Within HSE06, Ta₂Al (I4/mmm) (remark: without LO-TO splitting) is found to have a highest Γ-point phonon frequency of 306 cm⁻¹.
MgCdZn₄S₆ (Pmm2) was studied in PET-OMat-S+D3(BJ) (machine-learned potential) (remark: without LO-TO splitting), where its highest Γ-point phonon frequency equals 407 cm⁻¹.
Mg₆Si₂N (Fm3̄m) was studied in PET-OMAD-S (machine-learned potential) (remark: without LO-TO splitting), where its highest Γ-point phonon frequency equals 547 cm⁻¹.
PtIr₂Si₄ (R3̄m) (at 3 GPa) was studied in MACE-MPA-0 (machine-learned potential) (remark: without LO-TO splitting), where its highest Γ-point phonon frequency equals 369 cm⁻¹.
Within PBEsol, MoNi₂Al (P4/mmm) (remark: without LO-TO splitting) is found to have a highest Γ-point phonon frequency of 331 cm⁻¹.
Experimentally, CdS (F-43m) has a highest zone-centre phonon of 246 cm⁻¹ (film, 4.1 nm, 100 K, in situ resonant Raman). Within r2SCAN, CdS (P6₃mc) (at 6 GPa) (remark: without LO-TO splitting) is found to have a highest Γ-point phonon frequency of 332 cm⁻¹.
Within PET-OMAD-S (machine-learned potential), CaCu2Zn3 (P6/mmm) (remark: without LO-TO splitting) is found to have a highest Γ-point phonon frequency of 255 cm⁻¹.
Ag3SeF2 (Immm) was studied in HSE06 (remark: without LO-TO splitting), where its highest Γ-point phonon frequency equals 235 cm⁻¹.
Within GFN1-xTB (tight binding), GeSiC (P3m1) (remark: without LO-TO splitting) is found to have a highest Γ-point phonon frequency of 662 cm⁻¹.
HfCoGe₂ (P4/nmm) was studied in PBEsol (remark: without LO-TO splitting), where its highest Γ-point phonon frequency equals 310 cm⁻¹.
Within HSE12s, AgCu2Sn2 (P-6m2) (remark: without LO-TO splitting) is found to have a highest Γ-point phonon frequency of 192 cm⁻¹.
BaLaCu₂Ge₂ (P3̄m1) was studied in PBEsol (remark: without LO-TO splitting), where its highest Γ-point phonon frequency equals 208 cm⁻¹.
La2PdCu (Amm2) was studied in PBEsol (remark: without LO-TO splitting), where its highest Γ-point phonon frequency equals 133 cm⁻¹.
Within Stillinger-Weber (force field), Hg₃Zn₄Se₇ (I4̄m2) (remark: without LO-TO splitting) is found to have a highest Γ-point phonon frequency of 321 cm⁻¹.
Ru₇Co (Fm3̄m) was studied in r2SCAN (remark: without LO-TO splitting), where its highest Γ-point phonon frequency equals 205 cm⁻¹.
Within PBEsol, Tl₆WO₁₂ (R3̄) (constrained to the Sc₆WO₁₂ lattice) (remark: without LO-TO splitting) is found to have a highest Γ-point phonon frequency of 925 cm⁻¹.